Computed values

ordered Ga2Se2.5S0.5 [Cm, #8]
functional: PBEsol
average volume per atom: 26.3 Å^3/atom

PbHgCuAgSe4 [I-4, #82]
functional: r2SCAN
average volume per atom: 27.2 Å^3/atom

Ti3Si [I4/mmm, #139]
functional: PBEsol
average volume per atom: 15.2 Å^3/atom

YScCuAg [P4mm]
functional: PBEsol
average volume per atom: 19.6 Å^3/atom

KNaSbH [P3m1]
functional: r2SCAN
average volume per atom: 29.3 Å^3/atom

ZnTe [F-43m]
functional: LDA+SOC
average volume per atom: 27.1 Å^3/atom
experiment: volume 28.22 Å³/atom (diffraction)

AuFe4Hf [F-43m, #216]
functional: MACE-MPA-0 (machine-learned potential)
average volume per atom: 13.9 Å^3/atom

rutile VO2 [P42/mnm, #136], 2.5 GPa
functional: MS-PBEl
average volume per atom: 9.9 Å^3/atom
experiment: VO2 (P42/mnm) at ambient pressure: volume 9.77 Å³/atom (diffraction)